How well do first-principles methods describe ZrS2 (P-3m1)?

Formation energy: expt.: -577.4 kJ/mol, or -1.995 eV/atom (formation enthalpy, hexagonal, 298 K) | calculated: HSE06+D3 -1.75 eV/atom; vdW-DF-cx -1.624 eV/atom; PBE+D3(BJ) -1.662 eV/atom; LDA -1.77 eV/atom; PET-MAD-S 1.6+D3(BJ) (machine-learned potential) -1.895 eV/atom
Density: expt.: 3.87 g/cm³ (hexagonal) | calculated: vdW-DF-cx 3.89 g/cm³; HSE06+D3 4.02 g/cm³; PBE+D3(BJ) 3.946 g/cm³
Static dielectric constant: expt.: 34.5 (CdI2 type, in the basal plane, 298 K, from oscillator fit to reflectance, infrared reflectance) | calculated: PBE+D3(BJ) 36.67; HSE06+D3 27.9
Bulk modulus: expt.: 32.7 GPa (powder, synchrotron XRD without pressure medium) | calculated: vdW-DF-cx 41.08 GPa; LDA 46.02 GPa; PBE+D3(BJ) 39.31 GPa; vdW-DF-C09 44.46 GPa; r2SCAN+rVV10 37.71 GPa
Highest zone-center phonon (calculated without LO-TO splitting): expt.: 332.7 cm⁻¹ (1T trigonal (phase I), powder, Raman scattering); 334 cm⁻¹ (1T trigonal, 300 K, micro-Raman spectroscopy); 335 cm⁻¹ (Raman at room temperature) | calculated: PET-MAD-S 1.6+D3(BJ) (machine-learned potential) 324.5 cm⁻¹; optB88-vdW 318.1 cm⁻¹; HSE06+D3 346 cm⁻¹; vdW-DF2 305.1 cm⁻¹; PBE+D3(BJ) 324.2 cm⁻¹; vdW-DF-cx 326.3 cm⁻¹; CHGNet 0.3.0+D3(BJ) (machine-learned potential) 313.3 cm⁻¹; LDA 329.1 cm⁻¹; r2SCAN+rVV10 328.4 cm⁻¹
Electronic dielectric constant: expt.: 9.23 (CdI2 type, in the basal plane, 298 K, infrared reflectance) | calculated: PBE+D3(BJ) 10.12; r2SCAN 8.84; HSE06+D3 8.02; PBEsol 10.55
Lattice constant a: expt.: 3.68 Å (CdI2 type) | calculated: PBE+D3(BJ) 3.634 Å
Band gap: expt.: 1.68 eV (1T); 1.82 eV; 1.7 eV | calculated: LAK 1.14 eV; HSE06 1.42 eV; B3LYP 1.79 eV; PBEsol 0.58 eV; GW (G0W0 from PBE) 1.47 eV; optB88-vdW 0.72 eV; vdW-DF-cx 0.60 eV; GW (G0W0 from PBEsol) 1.45 eV; r2SCAN+rVV10 1.16 eV; G0W0 with spin-orbit coupling 1.75 eV; r2SCAN 0.96 eV; PBE 0.65 eV; LDA 0.52 eV; GW (G0W0 from LDA) 1.52 eV
Lattice thermal conductivity at 300 K: expt.: 2.22 W/(m K) (thermal conductivity) | calculated: Boltzmann equation in PET-OMAD, on a structure that the potential relaxed and DFT didn't, by the Boltzmann equation in a learned potential 10.88 W/(m K); Boltzmann equation in r2SCAN+rVV10 12.29 W/(m K)
Lattice constant c: expt.: 5.85 Å (C6 (CdI2 type), 298 K); 5.828 Å (single crystal, 290 K, single-crystal X-ray diffraction); 5.833 Å (1T trigonal (phase I), powder XRD) | calculated: PBE+D3(BJ) 5.717 Å